Simulation summary

* Li2BaSrSb2 in Pmc21: r²SCAN crystallographic density D_x 4.54 g cm⁻³, energy relative to the most stable decomposition products 12 meV per atom, atomization energy per atom 3.14 eV/atom
* Pd17Se14 in Cmmm: GGA-PBEsol average volume per atom 18.5 Å3/atom
* BiAlO3 in Pnma: HSE average volume per atom 10.8 Å3/atom
* In5As3P2 in C2, temperature: 300: Boltzmann equation in PET-MAD, on a structure that the potential relaxed and DFT didn't off-diagonal fraction κ_OD/κ_L at room temperature (phonon Boltzmann transport, MLFF) 0.41 %, relative contribution of four-phonon processes to the scattering of heat-carrying modes at room temperature, from the Boltzmann transport equation with a machine-learned potential 19.1 %, phonon mean free path at which the normalized cumulative κ_L reaches 0.5 (BTE with an MLFF, T = 300 K) 812.4 nm, a-axis lattice thermal conductivity at room temperature (BTE, machine-learned potential) 30.13 W/(m·K), κ_L along b at room temperature (BTE, MLIP) 25.19 W/(m·K), lattice thermal conductivity along the c axis at room temperature (BTE, MLIP) 31.07 W/(m·K)
* Cs2SrTaO4F in Cmcm: HSE calculated band gap 5.74 eV
* SiPoO4 in I41/amd: r²SCAN calculated band gap 4.41 eV
* Na6Zn3(AsO4)4 in I-43d: r²SCAN average volume per atom 15.1 Å3/atom
* Mg5InSb4 in P2/m: r²SCAN crystallographic density D_x 4.45 g cm⁻³, energy relative to the most stable decomposition products 72 meV per atom, atomization energy per atom 2.50 eV/atom, N(E_F) 0.17 per eV per atom
* pyrite-type MgTe2: G0W0 from r²SCAN (with r²SCAN's spin-orbit coupling added) calculated G0W0+SOC direct band gap 2.08 eV, calculated ΔE_g (direct minus fundamental, SOC-corrected G0W0) 0.00 eV
* TiW3 in Immm, (013) surface: r²SCAN surface energy 3.44 J m-2
* LiZn2BS4 in Pnma: a calculation of effective masses (r²SCAN on HSE06's structure, without spin-orbit coupling) splitting between the spin-up and spin-down conduction band minima 0.00 eV, energy separation to the next conduction band at the CBM 0.61 eV, smallest separation ΔE_min to the next band for near-edge hole states 0.00 eV, effective hole mass m_h* along the direction of smallest mass 0.92 mₑ, effective hole mass m_h* along the direction of largest mass 1.41 mₑ, splitting between the spin-up and spin-down valence band maxima 0.00 eV
* La2Co7 in R-3m: r²SCAN E_form 0.06 eV/atom
* Ca2Be19N14 in P1: r²SCANh average volume per atom 7.4 Å3/atom
* Ru4Zn2SnGe in P4/mmm: r²SCAN+rVV10 bulk elastic modulus 221 GPa
* CsNaLiSb in P21/m: r²SCAN+rVV10 elongation of the equilibrium morphology 1.1, ECS flatness 1.11, largest {hkl} Wulff area fraction 17 %, weighted surface energy γ̄ (Wulff shape) 0.33 J m-2, formation energy of a 5 nm nanoparticle -0.529 eV/atom, Wulff crystal sphericity 0.94
* Cu2ZnSnS4 in I-4: r²SCAN average volume per atom 19.8 Å3/atom; vs experiment: volume = 20.02 Å³/atom (293 K, diffraction)